First-principles data

trigonal ordered MgSe0.25Te0.75 (P3m1, no. 156), biaxially strained by +1.5% in the (0001) plane, cell otherwise fixed
functional: PET-OMat-S (machine-learned potential)
strain energy per atom: 3.675 meV atom⁻¹
average in-plane stress (tensile positive): 1.172 GPa

4H-Ag, uniaxially strained by +0.75% along [1-100]
functional: PBEsol
volume per atom: 17 A^3/atom
observed: unstrained Ag (P63/mmc): volume = 18.04 Å³/atom (diffraction)

trigonal LiCu2H6 (P321, no. 150)
functional: PET-OMat-S (machine-learned potential)
Voigt–Reuss–Hill shear modulus: 34.29 GPa
Hill-averaged Young's modulus: 86.32 GPa
elastic tensor component C11: 115.3 GPa
elastic tensor component C12: 36.14 GPa
elastic tensor component C13: 25.32 GPa
elastic tensor component C33: 132.5 GPa

monoclinic MnCoOS (Cm, no. 8), uniaxially strained by +2% along [010]
functional: PBE
volume per atom: 14 A^3/atom

cubic CSiO4 (F-43m, no. 216)
functional: PBEsol
remark: doubtful
hole effective mass m_h* harmonically averaged over directions: 1.422 mₑ

tetragonal WGeO4 (I-4m2, no. 119)
functional: PET-OMAD-S (machine-learned potential)
volume per atom: 14 A^3/atom

tetragonal Pb2ZrNbO6 (P4/mmm, no. 123)
functional: PBEsol
lattice parameter a: 5.786 Å
unit-cell parameter c: 4.094 Å
calculated density: 8.416 g/cm³
average nearest-neighbor distance ⟨d_NN⟩: 2.191 Å
minimum first-shell coordination distance d_min of Pb: 2.893 Å
maximum distance from Pb to its first-shell neighbors: 2.894 Å

rhombohedral In2NAs (R3m, no. 160), -3% biaxial strain parallel to (0001)
functional: PET-OMat-S (machine-learned potential)
lowest zone-centre optic mode frequency (negative when imaginary): 52.24 cm^-1

tetragonal Ca2MgPbGe2 (P-4m2, no. 115), +1.2% biaxial strain parallel to (110)
functional: r2SCAN
calculated band gap E_g: 0.0 eV

ZnSiN2 (R3m)
functional: r²SCAN+rVV10
average electron effective mass: 0.24 mₑ

Sn2S3Se (P3m1)
functional: PET-MAD-S 1.6+D3(BJ) (machine-learned potential)
volume per atom: 24 A^3/atom

TiWIr3Ni3 (Pmm2)
functional: PET-OMat-S (machine-learned potential)
lowest zone-centre optic mode frequency (negative when imaginary): 95.32 cm^-1

trigonal NbWC (P3m1, no. 156), uniaxially strained by +1% along [11-20]
functional: PBE
D(E) averaged from about 0.2 eV below to about 0.2 eV above E_F: 0.357 states/eV per atom
mean Fermi speed: 6.301 10⁵ m/s

Ge8SSe7 (Cm)
functional: PBE
remark: doubtful: it includes the strain energy of another functional's geometry
enthalpy of formation: -0.2 eV per atom

YLuO3 (R32)
functional: PBE
calculated band gap E_g: 4.3 eV

AuCuSn2 (R-3), +2% biaxial strain in the (0001) plane
functional: SCAN
D(E) averaged from about 0.4 eV below to about 0.4 eV above E_F: 0.314 states/eV per atom

orthorhombic Al3P2N (Cmc2_1, no. 36)
functional: HSE06@PBE
calculated minimum direct energy gap: 2.883 eV

orthorhombic Cu2MnSn (Cmcm, no. 63)
functional: r2SCAN
lattice parameter a: 5.692 Å
lattice parameter b: 9.677 Å
unit-cell parameter c: 4.361 Å
calculated density: 8.317 g/cm³
average nearest-neighbor distance ⟨d_NN⟩: 2.671 Å
minimum first-shell coordination distance d_min of Cu: 2.642 Å

Al2PSb (R3m), +1.6% biaxial strain in the (0001) plane
functional: PBE
strain energy per atom: 5.293 meV atom⁻¹
average in-plane stress (tensile positive): 2.032 GPa

trigonal YbGeP2 (P3m1, no. 156)
functional: PBEsol
remark: doubtful: the cell's symmetry or starting geometry may have kept it from a lower structure
D(E) averaged from about 0.2 eV below to about 0.2 eV above E_F: 0.389 states/eV per atom
mean Fermi speed: 2.989 10⁵ m/s

trigonal ordered Cd0.5Zn0.5S0.5Se0.5 (P3m1, no. 156), using the MgZnSSe cell parameters
functional: LDA
calculated band gap E_g: 0.8 eV
observed: Cd0.5Zn0.5S0.5Se0.5 (wurtzite, P63mc): band gap = 2.45 eV (film, 300 K, optical transmission)

orthorhombic ordered In0.25Al0.75As (Amm2, no. 38)
functional: PBEsol
lattice parameter a: 4.090 Å
lattice parameter b: 8.177 Å
unit-cell parameter c: 11.55 Å
calculated density: 4.261 g/cm³
average nearest-neighbor distance ⟨d_NN⟩: 2.477 Å
minimum first-shell coordination distance d_min of Al: 2.440 Å

tetragonal Rb5PI2 (P4/mmm, no. 123), at 2 GPa
functional: PBE+D3(BJ)
lattice parameter a: 5.590 Å
unit-cell parameter c: 11.63 Å
calculated density: 3.253 g/cm³
average nearest-neighbor distance ⟨d_NN⟩: 3.397 Å
minimum first-shell coordination distance d_min of P: 3.541 Å
maximum distance from P to its first-shell neighbors: 3.541 Å

SrNb3O6 (R3m)
functional: MACE-MPA-0 (machine-learned potential)
elastic tensor component C44: 8.12 GPa

tetragonal ordered AuCl0.75Br0.25 (P4/mmm, no. 123)
functional: PBEsol
enthalpy of formation: 0.3 eV per atom

hexagonal VPbS2 (P6_3/mmc, no. 194), -1% biaxial strain parallel to (11-20)
functional: rev-vdW-DF2
volume per atom: 20 A^3/atom

SnS, ultrathin sheet, using the SnSe cell parameters
functional: r2SCAN
remark: doubtful: it relaxed to a cell whose proportions differ from the given one's by over 8%
ionization potential: 5.2 eV

cubic SrIr2 (Fd-3m, no. 227)
functional: r2SCAN
remark: without LO-TO splitting
highest-frequency Γ mode without LO–TO splitting: 188 cm^-1

HfSnSe2Te2 (Pm), -2.4% biaxial strain in the (100) plane
functional: r²SCAN+D3(BJ)
maximum distance from Te to its first-shell neighbors: 2.931 Å
(100) out-of-plane strain: 1.625 %

monoclinic BaPSe3 (P2_1/c, no. 14), uniaxially strained by -0.8% along [001]
functional: PBEsol
calculated minimum direct energy gap: 2.065 eV

trigonal ordered Cd0.25Zn0.75S0.5Se0.5 (P3m1, no. 156), -3.6% biaxial strain parallel to (0001)
functional: SevenNet-l3i5 (machine-learned potential)
volume per atom: 22 A^3/atom

tetragonal CdSc2O4 (I-4, no. 82)
functional: PBE
average electron effective mass: 0.62 mₑ